DFT results

Q: What does r²SCAN give for Ga₄As₃Sb (Amm2, no. 38)?
A: The E_form is -0.4 eV per atom.

Q: What does GLLB-SC give for PbSrN₂ (I-42d, no. 122)?
A: The hole eff. mass (directional harmonic avg.) is 0.917 m0.

Q: What does SOGGA11-X give for wurtzite-derived Mg₂PN₃?
A: The computed E_gap is 7.2 eV.
Experiment gives it a band gap of 5.3 eV (powder, N K-edge X-ray emission and absorption spectroscopy).

Task: estimate the LDA result for AuCuIn2O4 (P-6m2) (at 4 GPa).
Answer: volume per atom 13 Å^3/atom

Q: What does r²SCAN give for PbK₂Sb₂ (Ibam, no. 72)?
A: The calculated density is 4.186 g/cm3, the mean NN distance is 3.194 Å, the lattice parameter a is 7.577 Å, the cell length b is 14.48 Å, the lattice parameter c is 7.648 Å and the average distance from the K site to its 8 nearest neighbors is 3.793 Å.

Task: estimate the SevenNet-l3i5 (machine-learned potential) result for GaZn₂AuLa (I-4m2, no. 119).
Answer: elastic tensor component C44 23.65 GPa, VRH Poisson's ratio 0.395, speed of sound (longitudinal, polycrystalline) 3.472 km/s, transverse wave speed c_T in a polycrystalline solid 1.448 km/s and θ_D^el 177.8 K

Task: estimate the LDA result for InSc₂N₃ (P-3m1, no. 164).
Answer: computed E_gap 0.9 eV

Task: estimate the r²SCAN result for Zn₅CdSTe₂Se₃ (Cm, no. 8).
Answer: E_form -0.7 eV per atom

Task: estimate the LDA result for Zn₄AgInY₆ (I4/mmm, no. 139) (remark: doubtful: it includes the strain energy of another functional's geometry).
Answer: E_form -0.4 eV per atom

Q: What does r²SCAN give for Ti2TaMo3 (Cmmm)?
A: The computed E_gap is 0.0 eV.

Q: What does GGA-PBEsol give for VPt (P21/m) (remark: doubtful: it relaxed to a cell whose proportions differ from the given one's by over 8%; without LO-TO splitting)?
A: The highest Γ-point phonon frequency is 265 cm-1.

Task: estimate the GGA-PBEsol result for TaRb₂F₄ (Fmmm, no. 69).
Answer: volume per atom 19 Å^3/atom

Q: What does r²SCAN+rVV10 give for FrMnBr2Cl (Cmcm) (remark: not the ground state)?
A: The maximum site-projected spin moment is 4.535 μ_B and the energy of mixing ΔE_mix (reference states: FrMnCl₃ and FrMnBr₃, both in space group P63/mmc) is 3.076 meV atom⁻¹.

Task: estimate the MS2 result for Mo₂HfSi₆ (C222, no. 21).
Answer: computed E_gap 0.0 eV

Q: What does r²SCAN give for AlNiCo₂ (P4/mmm, no. 123) (-2% uniaxial strain along [110])?
A: The mean density of states in a window of roughly ±0.2 eV centred on E_F is 0.653 states/eV per atom, the average electron speed at the Fermi level is 2.592 10⁵ m/s, the spin polarization near the Fermi level is -62.82 %, the maximum site-projected spin moment is 1.689 μ_B, the strain energy per atom is 5.534 meV atom⁻¹ and the uniaxial stress (+ tensile, − compressive) is -8.020 GPa.

Q: What does r²SCAN give for Al₂ZnSrO₅ (C2, no. 5)?
A: The E_form is -2.7 eV per atom.

Task: estimate the GGA-PBEsol result for FrInO2 (I-42d) (+1% uniaxial strain along [100]).
Answer: wavenumber of the lowest-lying optical phonon at the Brillouin zone centre (negative if imaginary) 57.51 cm-1, mean clamped-ion dielectric constant 4.227 and directionally averaged long-wavelength refractive index 2.056

Task: estimate the r²SCAN+rVV10 result for ZrHfSe₃Te (P3m1, no. 156) (+2% biaxial strain in the (0001) plane).
Answer: strain energy per atom 7.910 meV atom⁻¹ and ⟨σ_∥⟩ (tension positive) 2.301 GPa

Task: estimate the DD-PBE0 result for In₂ScYN₄ (C2/m, no. 12) (-2.4% biaxial strain in the (001) plane).
Answer: computed E_gap 2.9 eV

Q: What does GGA-PBEsol give for Zn₅MgTe₆ (P3m1, no. 156)?
A: The wavenumber of the lowest-lying optical phonon at the Brillouin zone centre (negative if imaginary) is 22.49 cm-1.

Task: estimate the GGA-PBEsol result for SnCdK₂Cl₆ (R-3, no. 148).
Answer: θ_D^el 179.5 K

Task: estimate the MS-B86bl result for CoSi (P6₃/mmc, no. 194).
Answer: mean density of states in a window of roughly ±0.2 eV centred on E_F 0.489 states/eV per atom and average electron speed at the Fermi level 5.608 10⁵ m/s

Q: What does LDA give for Ga₃InAu₂Ti₂ (Fmmm, no. 69) (remark: doubtful: it includes the strain energy of another functional's geometry)?
A: The E_form is -0.4 eV per atom.

Q: What does GGA-PBEsol give for Ni₂Ca₃O₅ (Immm, no. 71) (remark: doubtful)?
A: The E_form is -2.2 eV per atom.

Task: estimate the HSE06 result for V₂HfSrO₈ (P-3m1, no. 164).
Answer: volume per atom 16 Å^3/atom

Q: What does r²SCAN give for AgAu₂ (Immm, no. 71)?
A: The mean density of states in a window of roughly ±0.2 eV centred on E_F is 0.260 states/eV per atom, the average electron speed at the Fermi level is 12.22 10⁵ m/s, the polycrystalline shear modulus in the Voigt-Reuss-Hill approximation is 26.66 GPa, the E_VRH is 75.09 GPa, the VRH Poisson's ratio is 0.408 and the speed of sound (longitudinal, polycrystalline) is 3.290 km/s.

Task: estimate the GGA-PBEsol result for AuCs₂I (Cmcm, no. 63).
Answer: electron effective mass m* 0.71 m0

Q: What does r²SCAN+D3(BJ)-ATM give for MgPd₂Ca₂ (Immm, no. 71)?
A: The E_form is -0.7 eV per atom.

Task: estimate the r²SCAN result for Lu₄Si₃GeS₄ (I-42m, no. 121).
Answer: calculated density 7.149 g/cm3, mean NN distance 2.644 Å, lattice parameter a 5.144 Å, lattice parameter c 17.29 Å, avg. distance from Ge to its 4 NNs 2.572 Å and avg. distance from Si to its 4 NNs 2.572 Å

Q: What does HSE06 give for GaInZnS₄ (I-4, no. 82)?
A: The computed direct band gap is 2.859 eV and the hole eff. mass (directional harmonic avg.) is 0.515 m0.

Task: estimate the SevenNet-l3i5 (machine-learned potential) result for PbNa₂GeSe₄ (Cm, no. 8) (+2.25% biaxial strain in the (010) plane, other dimensions held).
Answer: strain energy per atom 3.269 meV atom⁻¹ and ⟨σ_∥⟩ (tension positive) 0.837 GPa

Task: estimate the r²SCAN+rVV10 result for Sr5Sb2OTe (P4/mmm) (on the lattice of Ba5Sb2OTe).
Answer: computed direct band gap 1.478 eV